Simulation summary

vdW-DF3-opt2 predicts that HfScIr$_{2}$ (space group P4$_{2}$/mmc, #131) (+3.6% [100] uniaxial strain, lateral dimensions fixed) (remark: doubtful: the cells may differ in a second way, such as a distortion that only some of them made, so their differences needn't come from the stated change) has a D(E) averaged from about 0.4 eV below to about 0.4 eV above E$_{F}$ of 0.699 states/eV per atom. rVV10 gives C$_{7}$H$_{10}$N$_{2}$O$_{2}$ (space group P$\bar{1}$, #2) (at 2 GPa) an atomic volume of 7.5 Å³ per atom. Measurements on C7H10N2O2 (P-1) at ambient pressure find a volume of 9.08 Å³/atom (diffraction). PET-MAD-S 1.6 (machine-learned potential) predicts that S (space group P3$_{2}$21, #154) has a wavenumber of the lowest-lying optical phonon at the Brillouin zone centre (negative if imaginary) of 96.70 cm-1. HISS gives TiMoReS$_{6}$ (space group P3m1, #156) (in the unit cell of TiMoReSe$_{6}$) (remark: doubtful) a net magnetization of 0.01 μB per atom.